Computed values

boehmite (HAlO2) in Cmc21, -0.8% biaxial strain in the (010) plane
functional: mBJ
conduction-band effective mass: 0.47 m_e

2H-WSe2 in P63/mmc
functional: GFN1-xTB (tight binding)
c13: 11.90 GPa
c33: 77.27 GPa
c44: 17.54 GPa
Poisson's ratio νH in the Hill approximation: 0.207
experimental value: WSe2 (2H, P63/mmc): C33 52.1 GPa (few layers, 300 K, Raman spectroscopy with linear chain analysis), C44 18.6 GPa (few layers, 300 K, Raman spectroscopy with linear chain analysis)